HfZrRe4 [No. 186] by PBEsol => density of states within about 0.4 eV of the Fermi level 0.896 states/eV per atom, energy of mixing from HfRe2 and ZrRe2 in the P63/mmc structure -0.370 meV/atom
Mg2Rh5B2Ge [No. 127], Al on the Ge site, substitution level 1/4 by r2SCAN => density of states within about 0.4 eV of the Fermi level 0.220 states/eV per atom
CoPt3 [Pm-3m], Cr substituting for Co, 1 in 8 by LDA => density of states within about 0.4 eV of the Fermi level 1.424 states/eV per atom, spin polarisation near the Fermi level -33.35 %, largest spin moment on one atom 1.991 μB
Sc3ZnAl3Ge2 [P31m], neutral Al interstitial, 27-atom cell by EV93 => density of states within about 0.4 eV of the Fermi level 0.461 states/eV per atom
ScZnVO4 [Imma], neutral V vacancy, 28-atom cell by r2SCAN => density of states within about 0.4 eV of the Fermi level 0.128 states/eV per atom, spin polarisation near the Fermi level 99.61 %, net spin moment of the cell 3 μB
rock-salt scandium monoselenide [No. 225], Re on the Sc site, with 6.25% rhenium by HISS => density of states within about 0.4 eV of the Fermi level 0.399 states/eV per atom
Ag7AuGe2Sb [No. 8] by HSE06 => density of states within about 0.4 eV of the Fermi level 0.274 states/eV per atom
Nb6RuIn [No. 200] by r2SCAN+SOC => density of states within about 0.4 eV of the Fermi level 0.727 states/eV per atom
V2Ru3 [No. 139] by HSE06 => density of states within about 0.4 eV of the Fermi level 0.469 states/eV per atom
Zr3Pt5 [No. 123], Na on the Zr site (14-fold site), substitution level 1/12 by r2SCAN => density of states within about 0.4 eV of the Fermi level 0.477 states/eV per atom
Pd6BiO8 [Fm-3m], neutral Pd vacancy, 30-atom cell by r2SCAN => density of states within about 0.4 eV of the Fermi level 0.211 states/eV per atom
Co2FeAl [No. 139] by HSE06 => density of states within about 0.4 eV of the Fermi level 0.485 states/eV per atom, spin polarisation near the Fermi level -42.58 %, largest spin moment on one atom 3.170 μB [experiment: CoFe0.5Al0.5 (Pm-3m): ordered moment = 2.68 μB (film, 10 nm, for Fe, 300 K, XMCD sum rules)]
HfNi2Si3 [No. 12] by r2SCAN+rVV10 => density of states within about 0.4 eV of the Fermi level 0.330 states/eV per atom
Sb10Se3 [No. 166], neutral vacant Sb site (site 2 of 5), 52-atom supercell by r2SCAN+D3(BJ)-ATM => density of states within about 0.4 eV of the Fermi level 0.217 states/eV per atom
A15 V3Ge [No. 223], Sn on the vanadium site, substitution level 1/24 by r2SCAN+rVV10 => density of states within about 0.4 eV of the Fermi level 0.887 states/eV per atom
molybdenum iron boride (Mo2FeB2) [No. 127] by LDA => density of states within about 0.4 eV of the Fermi level 0.609 states/eV per atom, spin polarisation near the Fermi level -28.70 %, largest spin moment on one atom 1.452 μB
Rh5PdSe8 [I-4m2], neutral Se-on-Rh antisite (6-fold site), 28-atom cell by OFR2 => density of states within about 0.4 eV of the Fermi level 0.515 states/eV per atom
MnFe2Al [F-43m], neutral Fe vacancy (next to 4 Al and 4 Fe), 32-atom cell by r2SCAN => density of states within about 0.4 eV of the Fermi level 0.815 states/eV per atom, spin polarisation near the Fermi level 1.76 %
V3Ni5 [Pbam] by PBEsol => density of states within about 0.4 eV of the Fermi level 1.042 states/eV per atom
Hf3S4Te2 [No. 12], Bi on the Hf site (5-fold site), substitution level 1/9 by rev-vdW-DF2 (remark: doubtful: the average over energy may be far from the value at the Fermi level itself, and can even change the other way) => density of states within about 0.4 eV of the Fermi level 0.147 states/eV per atom
Ta2GaC MAX phase [No. 194] by MS-B86bl => density of states within about 0.4 eV of the Fermi level 0.341 states/eV per atom
Zr2TiC3 [No. 139] by PBEsol => density of states within about 0.4 eV of the Fermi level 0.157 states/eV per atom
AgAuSb2Te2 [No. 8] by LDA => density of states within about 0.4 eV of the Fermi level 0.383 states/eV per atom
Hf2TiRh2NiAl3 [No. 38], Ge on the Al site (10-fold site), substitution level 1/9 by HSE06 => density of states within about 0.4 eV of the Fermi level 0.242 states/eV per atom